Measurements on SrSO4 (Pnma) find a = 8.36 Å (synchrotron powder XRD, on the paper's own axes). GGA-PBE predicts that celestine (SrSO4) in Pnma has a lattice parameter along the a axis of 8.460 Å, a cell length b of 5.461 Å and a lattice constant c of 6.971 Å.